Computed values

Crystal & Space group & Case & Method & Remark & Result & observed \\
\hline
Ti4PtNi3Si4 & #6 & - & DFT (LDA) & - & electronic DOS in a window of about ±0.4 eV centered on the Fermi energy 0.534 states/eV per atom & - \\
Cu2O (111) & #224 & 4.9 Å thick layer & vdW-DF-C09 & doubtful: it includes the strain energy of another functional's geometry & surface energy γ 1.20 J/m^2 & - \\
MnGaAlSe4 & #160 & nanosheet, 1-layer slab & vdW-DF-C09 & - & electronic DOS in a window of about ±0.2 eV centered on the Fermi energy 0.263 states/eV per atom; spin polarization P close to the Fermi level 24.09 %; largest on-site spin moment 4.226 μB & - \\
WMo2Pt6 & C2/m & neutral W-on-Mo antisite, 27-atom cell, from the pure elements & MACE-MPA-0 (machine-learned potential) & - & formation enthalpy 0.00 eV & - \\
K2MgH4 & #139 & Ca_K defect, +3.6% biaxial strain in the (001) plane, 1/18 doping & DFT (r2SCAN) & doubtful & total spin moment per cell 0.000 μB; largest on-site spin moment 0.000 μB & - \\
mitrofanovite Pt3Te4 (10-11) & #166 & 3.4 Å thick layer & DFT-PBE & - & workfunction 5.01 eV & - \\
Ni3Al4 (001) & #12 & 4.5 Å thick layer & DFT-PBEsol & - & surface energy γ 1.64 J/m^2 & - \\
HfSi3O8 & #3 & - & DFT (r2SCAN) & - & calculated widest gap in the density of states around EF 5.316 eV; calculated E_LUMO − E_HOMO 5.316 eV & - \\
TiO2 & - & (101) film, about 10 Å thick, with Se for the outermost O & DFT-PBE & - & calculated band gap 0.91 eV & - \\
GaBSb2 & #160 & neutral V_Sb defect (next to 3 B and 1 Ga), 28-atom host supercell, chemical potentials taken from the elemental phases & DFT (r2SCAN) & doubtful & formation enthalpy 1.11 eV & - \\
ZrCuInBi & #129 & - & PW91 & - & electronic DOS in a window of about ±0.2 eV centered on the Fermi energy 0.437 states/eV per atom & - \\
LaCuOSe & #129 & neutral Cu_Se defect, simulation box of 32 atoms & DFT (r2SCAN) & - & average outward movement of the atoms coordinating the defect site -0.107 Å; maximum host-atom displacement Δr_max 0.114 Å & - \\
HfNbGa4 & #47 & W_Nb defect, 1 in every 6 substituted & DFT-PBE & - & unit-cell edge length a 2.913 Å; lattice parameter b 4.066 Å; c-axis length 8.760 Å; average distance from the dopant site to its 14 nearest neighbors 2.954 Å; relative variation of the volume per atom -0.366 % & - \\
Hg3Te2Br2 & #199 & Sb_Te defect, 1 in every 8 substituted & DFT-PBE & - & largest on-site spin moment 0.381 μB & - \\
beta-FeB & #62 & - & optB88-vdW & - & electronic DOS in a window of about ±0.2 eV centered on the Fermi energy 0.819 states/eV per atom; spin polarization P close to the Fermi level -74.66 %; largest on-site spin moment 1.204 μB & ordered moment = 1.1 μB (for Fe, 4 K, magnetisation) \\
wurtzite ZnS (10-10) & - & 13.1 Å thick layer & PET-MAD-S 1.6+D3(BJ) (machine-learned potential) & - & surface energy γ 0.66 J/m^2 & - \\
Mo3B2 (100) & #127 & 9.0 Å thick layer & DFT (r2SCAN) & doubtful: it includes the strain energy of another functional's geometry & surface energy γ 3.19 J/m^2 & - \\
ordered Rb0.5K0.5Cl (11-20) & #166 & 6.8 Å thick layer & DFT-PBEsol & - & EA 1.46 eV & - \\
W2MoGe2Si4 & Cm & neutral Si vacancy (next to 2 Ge, 3 Si and 5 W), 27-atom cell & DFT-PBE & - & electronic DOS in a window of about ±0.4 eV centered on the Fermi energy 0.351 states/eV per atom & - \\
CuAu-ordered In0.5Ga0.5P & - & - & MACE-MPA-0 (machine-learned potential) & - & B0 74 GPa & - \\
ε-Ag3Sn & Pmmn & neutral Ag-on-Sn antisite, 32-atom cell & DFT-PBE & - & electronic DOS in a window of about ±0.4 eV centered on the Fermi energy 0.283 states/eV per atom & - \\
B2NP (11-20) & #160 & 8.7 Å thick layer & DFT-PBEsol & - & EA 4.69 eV & - \\
TaW (100) & #12 & 6.4 Å thick layer & EAM (force field) & - & surface energy γ 2.66 J/m^2 & - \\
SnGeSeTe (11-20) & #160 & 4.2 Å thick layer & rev-vdW-DF2 & - & surface energy γ 0.34 J/m^2 & - \\